First-principles data

formula & space group & system & method & remark & result & expt. \\
\hline
Hf2SSe2Te & P3m1 & Sb substituting for Te, 1 in 4 & r²SCAN+rVV10 & - & mean density of states in a window of roughly ±0.4 eV centred on E$_F$ 0.367 states/eV per atom & - \\
indium gallium selenide (In$_3$Ga$_5$Se$_8$) & - & 2D sheet & PBE & - & ionisation energy 5.9 eV & - \\
3R-MoSe$_2$ & - & 2D sheet, 4-layer stack & LDA & - & hole effective mass (harmonic mean over directions) 0.882 m0 & - \\
mercury zinc telluride (HgZnTe$_2$) & R3m & - & PET-OMat-S+D3(BJ) (machine-learned potential) & - & formation energy -0.2 eV/atom & - \\
intermetallic PtPd$_2$ (001) surface & I4/mmm & film thickness 17.8 Å & PBEsol & - & mean density of states in a window of roughly ±0.2 eV centred on E$_F$ 2.094 states/eV per atom & - \\
Ge$_3$BrI$_5$ & P3m1 & $\mathrm{V_{I}}^{0}$ (site 2 of 5), calculated in a cell of 36 atoms & LDA & - & net spin magnetisation per cell 1.002 μB; maximum local spin moment 0.160 μB & - \\
paralaurionite (HPbOCl) & - & 2D sheet, 2-layer stack & rev-vdW-DF2 & - & ionisation energy 6.1 eV & - \\
In$_2$SeS & P3m1 & $\mathrm{Al_{In}}$ (site 3 of 4), on 1 of 16 sublattice sites & PBE+D3(BJ) & - & a-axis length 3.938 Å; lattice parameter c 16.33 Å; average distance from the dopant site to its 4 nearest neighbors 2.506 Å; ΔV$_{atom}$/V$_{atom}$ -1.112 % & - \\
barium iron tantalum oxide (Ba$_2$FeTaO$_6$) & P4/mmm & - & LAK & doubtful: it includes the strain energy of another functional's geometry & formation energy -2.9 eV/atom & - \\
titanium ruthenium oxide (TiRuO$_4$) & Cmmm & (010)-oriented surface, film thickness 13.3 Å & PBE & - & surface energy per unit area 0.5 J m⁻² & - \\
CuAu-ordered AlGaAs$_2$ & P$\bar{4}$m2 & - & PW91 & - & Debye temperature derived from elastic moduli 350.9 K & - \\
ZnCd$_2$Hg$_3$S$_3$Te$_3$ (010) surface & Cm & film thickness 19.5 Å & r²SCAN & - & surface energy per unit area 0.2 J m⁻² & - \\
Y2TaNbO8 & C2 & - & LDA & - & calculated largest eigenvalue gap in the neighborhood of the Fermi level 3.597 eV; calculated energy separation between the highest filled and lowest empty states 3.597 eV & - \\
platinum nickel silicide (PtNi$_3$Si$_4$) & Pmc2$_1$ & $\mathrm{Ni_{Si}}^{0}$ (site 3 of 4), calculated in a cell of 32 atoms & PBE & - & average outward breathing displacement of the defect's nearest neighbours 0.035 Å; largest displacement of a host atom 0.209 Å & - \\
half-Heusler MnPtSb & - & $\mathrm{Sb_{Mn}}^{0}$, calculated in a cell of 24 atoms & PBE & - & average outward breathing displacement of the defect's nearest neighbours 0.040 Å; largest displacement of a host atom 0.097 Å & - \\
pyrite-type GeO$_2$ & - & - & PBE & - & a-axis length 4.766 Å; density 6.418 g/cm³; nearest-neighbor distance averaged over all atoms 1.948 Å; shortest nearest-neighbor distance 1.948 Å & GeO2 (amorphous): density = 3.6 g/cm³ \\
intermetallic RhAl$_3$ (110) surface & P4/mmm & film thickness 4.0 Å & WC & - & E$_{vac}$ − E$_F$ 4.3 eV & - \\
Tl$_4$GeSnF$_{12}$ & P$\bar{3}$m1 & $\mathrm{V_{F}}^{0}$ (next to 1 Sn), calculated in a cell of 36 atoms & LDA & - & calculated largest eigenvalue gap in the neighborhood of the Fermi level 1.643 eV; calculated energy separation between the highest filled and lowest empty states 0.262 eV & - \\
tungsten sulfide (WS$_2$) & P6$_3$/mmc & 2D sheet, 4-layer stack & HSE06@PBE & - & electron affinity 3.8 eV & WS2 (R3m): electron affinity = 3.62 eV (film, 1 layer, inverse photoemission with UPS) \\
magnesium zinc oxide (MgZn$_2$O$_3$) & P3m1 & $\mathrm{La_{Mg}}$ (site 1 of 2), on 1 of 6 sublattice sites & MACE-MPA-0+D3(BJ) (machine-learned potential) & - & substitution energy 0.1 eV & - \\
hafnium titanium molybdenum silicide (HfTiMo$_2$Si$_4$) & C2/m & $\mathrm{B_{i}}^{0}$, calculated in a cell of 32 atoms & PBEsol & - & mean density of states in a window of roughly ±0.4 eV centred on E$_F$ 0.422 states/eV per atom & - \\
Mg$_3$SbAs & C2/m & - & PBE & doubtful: the cell and its end members may not have kept one structure & alloy formation enthalpy from the P$\bar{3}$m1 parent compounds Mg$_3$Sb$_2$ and Mg$_3$As$_2$ 19.39 meV atom⁻¹ & - \\
intermetallic Cu$_2$Cd$_5$ & P6$_3$/mmc & - & vdW-DF & - & mean density of states in a window of roughly ±0.4 eV centred on E$_F$ 0.251 states/eV per atom & - \\
ω-Zr & - & - & PBEsol & - & mean density of states in a window of roughly ±0.2 eV centred on E$_F$ 1.007 states/eV per atom; mean carrier speed at the Fermi energy 3.366 10⁵ m/s & - \\
barium strontium titanium oxide (BaSrTi$_2$O$_6$) & Pm & - & r²SCAN & - & calculated largest eigenvalue gap in the neighborhood of the Fermi level 2.283 eV; calculated energy separation between the highest filled and lowest empty states 2.283 eV & Ba0.5Sr0.5TiO3 (alloy, Pm-3m): optical gap = 3.96 eV (film) \\
LaCuSbO & P4/nmm & (101) surface, 7.6 Å film & r²SCAN & doubtful: it includes the strain energy of another functional's geometry & surface energy per unit area 0.7 J m⁻² & - \\
MgHg2 & I4/mmm & (110) surface, 5.5 Å film & PBEsol & doubtful: it includes the strain energy of another functional's geometry & surface energy per unit area 0.5 J m⁻² & - \\
AlBN2 & Cm & (010) surface, 4.0 Å film & PBEsol & - & ionisation energy 4.8 eV & - \\
indium gallium aluminum arsenide (InGaAlAs$_3$) & Imm2 & (010)-oriented surface, film thickness 8.3 Å & PBE & - & ionisation energy 5.0 eV & - \\
intermetallic PtAu (110) surface & P4/mmm & film thickness 10.1 Å & PBEsol & doubtful: the k-mesh, or the interpolation on it, may be too coarse & mean density of states in a window of roughly ±0.2 eV centred on E$_F$ 0.932 states/eV per atom & - \\
MoSTe & P6$_3$mc & 2D sheet, 3-layer stack & PBE+D3(BJ) & doubtful & E$_{vac}$ − E$_F$ 3.3 eV & - \\
magnesium manganese germanide (MgMnGe) & P4/nmm & (100)-oriented surface, film thickness 7.8 Å & RPBE & doubtful: it includes the strain energy of another functional's geometry & surface energy per unit area 1.1 J m⁻² & - \\